AcCuTeO6 [P312] | r2SCANh | net magnetic moment: 0.22 μB/atom
ordered Ba0.5Sr0.5O2 [Cmmm], +0.5% biaxial strain in the (100) plane | RS-DDH | theoretical band gap: 5.49 eV
SrCaLa2Au [P4/mmm], on the lattice of SrCaLa2Rh | SG4 | theoretical band gap: 0.00 eV
Sc2Se3 [P21/m] | DD-r2SCANH | theoretical smallest direct gap: 2.092 eV; vs measured: Sc2Se3 (Fddd): band gap = 2.13 eV
Ga2AlPAs2 [P3m1] | SevenNet-l3i5 (machine-learned potential) (remark: without LO-TO splitting) | highest zone-center phonon frequency: 380 cm-1
CaCu3B [P-6m2] | MACE-MPA-0 (machine-learned potential) | volume: 14.6 Å³/atom
PbZn3STe3 [R3m] | DFT (PBEsol) | volume: 28.9 Å³/atom
LaInSe3 [Pnma] | r2SCAN+SOC (remark: doubtful: it includes the strain energy of another functional's geometry) | formation energy: -1.49 eV/atom
TiPtGe [P63/mmc] | PBEsol+DMFT | theoretical band gap: 0.00 eV
NbRuAs [F-43m] | HSE06 hybrid DFT | lowest optical phonon at the zone centre (negative if imaginary): 209.2 cm⁻¹
YZn2Ga2 [I4/mmm], at 4.5 GPa | DFT (PBEsol) | volume: 16.8 Å³/atom
ordered Ti2In0.5Al0.5 [P-6m2] | SOGGA11 | density of states within about 0.2 eV of the Fermi level: 1.276 states/eV per atom
Ga2AlN3 [P3m1] | HLE17 | theoretical smallest direct gap: 2.840 eV; vs measured: Ga2AlN3 (alloy, P63mc): band gap = 4.09 eV (film, photoluminescence peak)
Al4GaNAs4 [I-4] | r2SCAN meta-GGA (remark: without LO-TO splitting) | highest zone-center phonon frequency: 575 cm-1
Sc6Ir3RuTl2 [I4mm] | PET-OMat-S (machine-learned potential) | formation energy: -0.72 eV/atom
NaLiO [Cmmm] | DFT (PBEsol) | volume: 12.6 Å³/atom
GaB4P4Sb [I-4] | r2SCAN+rVV10+SOC | formation energy: -0.24 eV/atom
ordered AlAs0.8Sb0.2 [R3m] | DFT (PBEsol) | lowest optical phonon at the zone centre (negative if imaginary): 42.61 cm⁻¹
ordered CaGeTe0.5Se1.5 [Pm] | DFT (PBEsol) | mean electron effective mass: 0.20 m_e
tetragonal YNbO4 [I41/a] | r2SCAN meta-GGA | static dielectric constant: 18.6
Hf2TiN [P63/mmc] | SevenNet-0 (machine-learned potential) (remark: without LO-TO splitting) | highest zone-center phonon frequency: 484 cm-1
BaHBrCl [Pm], at 2 GPa | r2SCAN+SOC | theoretical smallest direct gap: 5.650 eV
ScAu4Sn [P6/mmm], on the lattice of YAu4Sn | DFT (PBEsol) | density of states within about 0.2 eV of the Fermi level: 0.452 states/eV per atom
BaCaPdO4 [P2/m] | B3LYP+SOC | volume: 17.0 Å³/atom
ordered Mg1.5Zn0.5In [P4/mmm] | r2SCAN meta-GGA | lattice constant a: 3.150 Å | lattice constant c: 12.69 Å | density: 4.850 g/cm³ | mean distance to the nearest neighbour: 3.001 Å
Al3InSi2O10 [Pnn2], on the lattice of Al3GaSi2O10 | r2SCAN meta-GGA | mean distance to the nearest neighbour: 1.700 Å | mean distance from the In site to its 6 nearest neighbours: 2.082 Å
θ-aluminium oxide | r2SCAN meta-GGA | lattice constant a: 11.80 Å | lattice constant b: 2.909 Å | lattice constant c: 5.619 Å | density: 3.621 g/cm³ | mean distance to the nearest neighbour: 1.785 Å | β of the conventional cell: 104.1 °; vs measured: a = 11.86, c = 5.63 Å (powder, X-ray diffraction, on the paper's own axes), density = 3600 kg/m³, or 3.6 g/cm³ (θ, approximate value)
In2Au4SbBi [Fmmm] | WC (remark: doubtful) | density of states within about 0.2 eV of the Fermi level: 0.453 states/eV per atom
Hf2InN [R3m] | PET-OMat-S (machine-learned potential) | elastic Debye temperature: 336.9 K
MgLu2GeO6 [R3], +2.4% biaxial strain in the (0001) plane | PBEsol+D3(BJ) | theoretical smallest direct gap: 3.750 eV
Hf2ZrS2Se2Te2 [C2/m] | SCAN+rVV10 | formation energy: -1.40 eV/atom
ZrSn2S2Se4 [P3m1] | SCAN+rVV10 | volume: 25.1 Å³/atom